Computed values

With HSE (33% exact exchange) defect energies in mass action, we obtain for Tl-doped SnO (10^17.5 cm⁻³) grown at 400 °C with an anion share of 1 a log10 of the holes per cm³ of 17.48 and a supersaturation of -0.137 eV.
Calculations on rhombohedral CsNi4S4 [R-3m] with GGA-PBE yield a volume of 21.8 Å³/atom.
Calculations on orthorhombic Cs2Li3InS4 [Ibam] with r²SCAN yield an energy of formation of -1.41 eV/atom.
With r²SCAN, we obtain for orthorhombic ZrCo2SiC [Cmcm] a density of 6.88 g/cm³, a cohesive energy of 6.03 eV/atom and a states at Fermi level of 0.287 per eV per atom.
Calculations on 4H-SiC with the addition of 1 C and 1 N and the removal of 2 Si (structure 046237) with our DFT code (PBEsol) yield an energy from the start of -7.41 eV.
With GGA-PBE, we obtain for a (11-20) slab of hexagonal La2Ac [P6/mmm] a work function of 3.03 eV.
Calculations on cubic CeTaC2 [Fd-3m] with r²SCAN yield a density of 10.42 g/cm³, an energy above competing phases of 51 meV/atom, a cohesive energy of 7.29 eV/atom and a states at Fermi level of 0.45 per eV per atom.
Calculations on tetragonal HfSeS [I4/m] with r²SCAN+rVV10 yield an energy of formation of -1.60 eV/atom.
With r²SCAN, we obtain for cubic Hg3Te2Br2 [I213] an energy of formation of -0.43 eV/atom.
Calculations on a (211) slab of cubic ThRh [Pm-3m] with r²SCAN+rVV10 yield a work function of 3.18 eV.
With r²SCAN, we obtain for Nd2Ni2Ga [Immm] (remark: 4f moments left out) a net moment of 0.00 μB/atom.
With r²SCAN, we obtain for ScAlO3 perovskite a volume of 9.3 Å³/atom. Experiment gives it a volume of 9.30 Å³/atom (283 K, diffraction).
Calculations on a (001) slab of tetragonal KRh2P2 [I4/mmm] (alternate slab termination) with GGA-PBE yield a surface energy of 0.50 J/m2.
Calculations on Pd3Rh/Ir(111) (ε = +2%, T = 200 °C) with VASP (RPBE) yield a d-band centre of -1.99 eV, a lowest exchange energy with the second layer of 0.09 eV, a CO adsorption energy of -1.67 eV, a M-CO stretch of atop CO of 478 cm⁻¹ and a C-O stretch of atop CO of 2021 cm⁻¹.
With r²SCAN+rVV10, we obtain for orthorhombic PdInCl7 [C222] a density of 3.05 g/cm³, an energy above competing phases of 32 meV/atom and a cohesive energy of 2.74 eV/atom.
With HSE06+D3, we obtain for orthorhombic Tl3AsTeS2 [P212121] a calculated least direct gap of 1.52 eV, a density of 7.53 g/cm³ and an energy above competing phases of 19 meV/atom.
With HSE (33% exact exchange) with PBEsol spin-orbit shift, we obtain for Li-doped ZnTe (10^19.7 cm⁻³) grown at 900 °C with an anion share of 1 an acceptor level of 0.0447 eV.
With VASP (PBE), we obtain for a 1000 nm Ga18In18N36 layer (doping level 2E17/cm³) containing Cd impurities a level above the valence edge of 0.2221 eV, a log10 of the SRH lifetime of -4.95 s and a solar efficiency of 22.5 %.
With r²SCAN, we obtain for monoclinic KNbB2O6 [Cc] a volume of 13.3 Å³/atom.
With r²SCAN+rVV10, we obtain for ThSnF6 [P21/m] a density of 6.90 g/cm³, an energy above competing phases of -4 meV/atom and a cohesive energy of 5.59 eV/atom.
Calculations on tetragonal TlNi2Se2 [I4/mmm] with GGA-PBE yield an energy of formation of -0.26 eV/atom.
With r²SCAN+rVV10, we obtain for orthorhombic CsNiRu2As3 [Immm] an energy above competing phases of 7 meV/atom and a states at Fermi level of 0.29 per eV per atom.
Calculations on tetragonal ThSiTe [I4/mmm] with r²SCAN+rVV10 yield an energy of formation of -1.02 eV/atom.
Calculations on Chevrel-phase LaMo6Se8 with r²SCAN yield a mean surface energy of the equilibrium shape of 0.51 J/m², a share of the equilibrium shape on its main form of face of 40 %, a flatness of the equilibrium shape of 1, an elongation of the equilibrium shape of 1.2, a sphericity of the equilibrium shape of 0.93 and a formation energy of a 5 nm particle of -0.807 eV per atom.